Q: What does PET-OMat-S (machine-learned potential) give for RhCu3 intermetallic (space group I4/mmm, #139)?
A: The atomic volume is 13 Å3/atom.

Task: estimate the HSE06 hybrid DFT result for Ba2H2O2BrCl (space group P3m1, #156) (2 + 2 superlattice).
Answer: atomic volume 23 Å3/atom

Experimentally, Ag3Sn (Pmmn) has a volume of 18.49 Å³/atom (diffraction).
Q: What does DFT (PBEsol) give for Ag3Sn (space group I4/mmm)?
A: The atomic volume is 18 Å3/atom.

Q: What does DFT (PBEsol) give for Ca2ZrPbO6 (space group C2/m)?
A: The atomic volume is 13 Å3/atom.

Task: estimate the r2SCAN+D3(BJ) result for the gold fluoride AuF2 (space group Immm, #71).
Answer: atomic volume 16 Å3/atom

Task: estimate the DFT (PBEsol) result for MoCoIr2 intermetallic (space group P4/mmm, #123).
Answer: atomic volume 13 Å3/atom

Experimentally, GdVO4 (I41/amd) has a volume of 13.86 Å³/atom (293 K, diffraction).
Task: estimate the DFT (PBEsol) result for GdVO4 (space group I41/amd).
Answer: atomic volume 14 Å3/atom

Task: estimate the PET-OMat-S (machine-learned potential) result for the neodymium manganese rhenium germanide Nd2MnReGe2 (space group P-4m2, #115) (1 + 1 superlattice).
Answer: atomic volume 21 Å3/atom

Q: What does SOGGA give for Na2SrSeS (space group P3m1, #156) (1 + 1 superlattice)?
A: The atomic volume is 25 Å3/atom.

Q: What does MS0 give for LiPdAu (space group Imma) (1 + 1 superlattice)?
A: The atomic volume is 17 Å3/atom.

Q: What does DFT (PBEsol) give for Cu5Au5Sn2 intermetallic (space group P2, #3) (1 + 1 superlattice)?
A: The atomic volume is 16 Å3/atom.

Q: What does DFT (PBEsol) give for NaAgCu2Zr2S6 (space group C2/m, #12) (2 + 2 superlattice)?
A: The atomic volume is 18 Å3/atom.

Q: What does r2SCAN meta-GGA give for the nickel zinc germanide Ni2Zn2Ge (space group P-3m1, #164)?
A: The atomic volume is 13 Å3/atom.

Q: What does r2SCAN meta-GGA give for the cobalt palladium boride CoPdB2 (space group P2_1/c, #14) (2 + 2 superlattice)?
A: The atomic volume is 9 Å3/atom.

Q: What does PET-OMAD-S (machine-learned potential) give for Ta6GaPt intermetallic (space group Pm-3, #200)?
A: The atomic volume is 17 Å3/atom.

Task: estimate the PET-MAD-S 1.6 (machine-learned potential) result for Cs2Al2BiAsH2 (space group P3m1, #156) (2 + 2 superlattice).
Answer: atomic volume 27 Å3/atom